First-principles data

Q: What does N12-SX give for ordered AlAs₀.₃₇₅Sb₀.₆₂₅ [Pm]?
A: The calculated largest gap near EF is 1.447 eV and the calculated energy separation between the highest filled and lowest empty states is 1.447 eV.

Q: What does MS-B86bl give for Ba₄SrSn₃O₁₂ [Im3̄m]?
A: The electronic density of states near the Fermi level (within about 0.4 eV) is 0.779 states/eV per atom.

Q: What does SOGGA give for Pt at the Ge position in argutite (germania) (1 out of 8)?
A: The substitution energy is 3.8 eV.

Q: What does SevenNet-l3i5 (machine-learned potential) give for NiMo₃Al₂B₄ [Cm]?
A: The Voigt–Reuss–Hill shear modulus is 92.61 GPa, the modulus of elasticity (Hill average) is 245.2 GPa, the max. Γ phonon freq. (computed cell) is 758.9 cm⁻¹, the enthalpy of mixing ΔH_mix from the Cmmm end members Ni₂AlB₂ and Mo₂AlB₂ is 10.18 meV per atom, the Hill-averaged Poisson ratio is 0.324 and the isotropic aggregate VP is 7.226 km/s.

Q: What does BEEF-vdW give for TbC₃O₆H₃ [R3m]?
A: The electronic density of states near the Fermi level (within about 0.4 eV) is 0.289 states/eV per atom, the electron spin polarization in an energy window around EF is -100 % and the largest local spin magnetic moment μ_spin is 5.794 μB.
In the lab, it shows an ordered moment of 8.86 μB (for Tb, 1.5 K, neutron powder diffraction in a 3 T field).

Task: estimate the AM05 result for Sn at the Sb position (next to 3 Ga and 1 In) in InGa₅Sb₆ [P2] (1 out of 12) (remark: doubtful: it includes the strain energy of another functional's geometry).
Answer: substitution energy 0.6 eV

Q: What does SevenNet-l3i5+D3(BJ) (machine-learned potential) give for an isolated sheet of SnSSe [C2/m] (layer number N = 1)?
A: The cleavage energy is 0.3 J/m2.

Task: estimate the HSE06 result for O at the C position (site 1 of 2) in Nb₄WC₂N₃ [P3m1] (1 out of 8).
Answer: electronic density of states near the Fermi level (within about 0.4 eV) 0.199 states/eV per atom

Task: estimate the r²SCAN result for a neutral Sc-on-Zr antisite defect in ScZrSi [P4/nmm] (24-site supercell).
Answer: electronic density of states near the Fermi level (within about 0.4 eV) 0.684 states/eV per atom

Task: estimate the HISS result for Sr₂PbSnO₆ [P2₁/c].
Answer: average electron effective mass 0.38 m_e

Q: What does HSE06 give for N substituting for O (next to 2 Ir and 1 Ni) in IrNiO4 [I41md] (1 in 16) (remark: doubtful: the cell isn't fully relaxed)?
A: The electronic density of states near the Fermi level (within about 0.4 eV) is 0.152 states/eV per atom, the electron spin polarization in an energy window around EF is 50.73 %, the net spin magnetization integrated over the cell is 2.999 μB and the largest local spin magnetic moment μ_spin is 1.194 μB.

Q: What does BLYP give for the (010) surface of Fe2Pt3 [Fdd2] (9.7 Å film) (remark: doubtful: the cells may differ in a second way, such as a distortion that only some of them made, so their differences needn't come from the stated change)?
A: The electron work function is 4.0 eV.

Task: estimate the HSE06 result for a (010) slab of double perovskite Ca₂AlTaO₆ (thickness t = 10.8 Å).
Answer: calculated min. direct gap 4.945 eV

Q: What does HSE06 give for a neutral O interstitial in ScAl5N6 [P31m] (36-atom cell, from the pure elements)?
A: The E_form is 1.0 eV.

Q: What does SevenNet-l3i5 (machine-learned potential) give for LuCuCoAsP [C222₁] (remark: doubtful: it relaxed to a cell whose proportions differ from the given one's by over 8%)?
A: The volume per atom is 15 Å^3/atom.

Task: estimate the r²SCAN result for a neutral Hf-on-Zr antisite defect (site 1 of 2) in Hf₂Zr₂MoC₅ [R3m] (30-site supercell) (remark: doubtful: the cells may differ in a second way, such as a distortion that only some of them made, so their differences needn't come from the stated change).
Answer: maximum displacement of a host atom from its unrelaxed position 0.112 Å

Q: What does MACE-MPA-0 (machine-learned potential) give for LaCuO₃ [Ama2]?
A: The bulk modulus B is 120 GPa.

Q: What does WC give for AlB₅N₆ [P3m1]?
A: The calculated largest gap near EF is 3.073 eV and the calculated energy separation between the highest filled and lowest empty states is 3.073 eV.

Task: estimate the HSE06 result for Ca₂SiSe₄ [Cmmm] (remark: doubtful: it includes the strain energy of another functional's geometry).
Answer: heat of formation -1.3 eV per atom

Task: estimate the revPBE0 result for ordered Sn₀.₅Si₀.₅O₂ [F4̄3m] (remark: doubtful: it includes the strain energy of another functional's geometry).
Answer: enthalpy of mixing ΔH_mix from the Fd3̄m end members SiO₂ and SnO₂ 14.69 meV per atom

Task: estimate the HSEsol result for a (100) slab of ordered In₀.₈Ga₀.₂N [Imm2] (thickness t = 3.4 Å).
Answer: calculated min. direct gap 2.473 eV
Experimentally, In0.8Ga0.2N (alloy, P63mc) has a band gap of 0.98 eV (film, 10 K, photoluminescence).

Q: What does PBEsol give for Zr₄Co₇Ge₆ [Im3̄m]?
A: The electronic density of states near the Fermi level (within about 0.4 eV) is 0.558 states/eV per atom.

Q: What does HSE06 give for a (010) slab of MgLu₂TiO₆ [P2₁/c] (thickness t = 11.1 Å)?
A: The calculated band gap Eg is 4.9 eV.

Task: estimate the PBEsol result for a (100) slab of Cs₂AgCuBr₆ [I4/mmm] (thickness t = 11.1 Å).
Answer: calculated min. direct gap 0.298 eV

Task: estimate the r²SCAN result for CrCo₇ [Fm3̄m].
Answer: electronic density of states near the Fermi level (within about 0.4 eV) 0.906 states/eV per atom, electron spin polarization in an energy window around EF -8.08 % and largest local spin magnetic moment μ_spin 2.309 μB

Q: What does PBEsol give for Lu at the Sc position in Sc₂Zn₃In₃ [Pmmm] (1 out of 8)?
A: The electronic density of states near the Fermi level (within about 0.4 eV) is 0.475 states/eV per atom.

Q: What does PBEsol+D3 give for brownmillerite-type dicalcium aluminate?
A: The calculated largest gap near EF is 3.667 eV and the calculated energy separation between the highest filled and lowest empty states is 3.667 eV.

Task: estimate the rev-vdW-DF2 result for Zn at the W position in WAl₅ [P6₃22] (1 out of 8) (remark: doubtful: it includes the strain energy of another functional's geometry).
Answer: substitution energy 2.0 eV

Task: estimate the r²SCAN result for the neutral Zr self-interstitial in Y₂ZrP₃ [I4/mmm] (30-site supercell).
Answer: maximum displacement of a host atom from its unrelaxed position 1.219 Å

Q: What does HSEsol give for a (010) slab of ordered In₀.₅Al₀.₅N [Pna2₁] (thickness t = 6.6 Å)?
A: The conduction band minimum below the vacuum level is 3.8 eV.

Q: What does PET-MAD-S 1.6 (machine-learned potential) give for Li₃AgHg₂Si₂Se₈ [P1]?
A: The heat of formation is -0.7 eV per atom.

Task: estimate the SevenNet-0 (machine-learned potential) result for a (101̄1) slab of VMo₆ [R3̄m] (thickness t = 3.7 Å).
Answer: surface energy per unit area 3.1 J/m2